Computed values

crystal, symmetry, system, method, remark, volume [Å3/atom], lab value
MgSe0.244S0.756, F-43m, random alloy, r2SCAN+rVV10, -, 23.3, -
beta-As2Te3, R-3m, -, r2SCAN+rVV10, -, 28.3, As2Te3 (C2/m): volume 28.45 Å³/atom (diffraction)
MgCdTe2, R3m, -, r2SCAN+rVV10, -, 34.0, -
CoSn0.5Zr1.5, I4/mcm, random alloy, DFT-r2SCAN, -, 18.2, -
ZnO0.978Te0.022, F-43m, random mixed crystal, DFT-r2SCAN, -, 12.0, -
PaSeBr, Pmmn, -, r2SCAN+rVV10, -, 29.9, -
Cu2Hg0.75Mn0.25GeS4, Pmn21, random alloy, DFT-r2SCAN, -, 19.7, -
rhombohedral BaBiO3, R-3, -, DFT-r2SCAN, -, 16.6, volume 16.58 Å³/atom (diffraction)
BaSeS, Cmcm, -, r2SCAN+rVV10, -, 30.2, -
pre-perovskite PbTiO3, -, -, DFT-r2SCAN, -, 14.7, "volume 14.65 Å³/atom (293 K, diffraction)"
Rb2NaBiAt6, Fm-3m, -, r2SCAN+rVV10, -, 48.7, -
ZnSn0.375Si0.625P2, I-42d, random mixed crystal, DFT-r2SCAN, -, 20.2, -
NiW0.25Mo0.75O4, P2/c, random mixed crystal, r2SCAN+U, -, 10.6, -
Au3In0.25Sc0.75, Pmmn, random mixed crystal, DFT-r2SCAN, -, 18.1, -
MnIrCl6, C2, -, r2SCAN+U+rVV10, -, 22.9, -
Ca2MnI6, R-3, -, r2SCAN+U+rVV10, -, 38.1, -
Ba(Fe0.25Ir0.75)2P2, I4/mmm, random mixed crystal, DFT-r2SCAN, -, 19.6, -
La5Ti5O17, Pnnm, -, DFT-r2SCAN, -, 12.6, "La5Ti5O17 (P21/c): volume 12.55 Å³/atom (293 K, diffraction)"
Sn3Te4, R-3m, -, r2SCAN+rVV10, -, 31.9, -
Dy3AgGeS7, P63, -, DFT-r2SCAN, -, 20.8, -
Ta2IrTe6, C2/m, -, r2SCAN+rVV10, -, 26.6, -
Be2SeS, I-42d, -, DFT-r2SCAN, -, 15.8, -
MoS1.771Se0.229, R3m, random alloy, r2SCAN+rVV10, -, 18.4, -
Cu0.746Rh0.254, Fm-3m, random alloy, DFT-r2SCAN, -, 12.2, -
Nb0.222Ta0.778S3, P21/m, random mixed crystal, r2SCAN+rVV10, -, 18.8, -
(Nb0.25Sb0.75)2O5, C2/c, random mixed crystal, DFT-r2SCAN, -, 11.7, -
Bi2S6O21, P-1, -, DFT-r2SCAN, -, 13.5, -
Sc0.233Ti0.767N, Fm-3m, random mixed crystal, DFT-r2SCAN, "Its Ti was calculated without spin, though such an ion may have a moment. In our three tests the state with spin was the lower, so these values may be a wrong state's", 9.9, -
Rb2Os3O5Cl7, C2/c, -, DFT-r2SCAN, -, 21.2, -
MgCd7Te8, F-43m, -, r2SCAN+rVV10, -, 34.4, -
La2O2Se, P-3m1, -, DFT-r2SCAN, -, 20.8, volume 20.44 Å³/atom (diffraction)
SrMgSbBr, R-3m, -, r2SCAN+rVV10, -, 31.7, -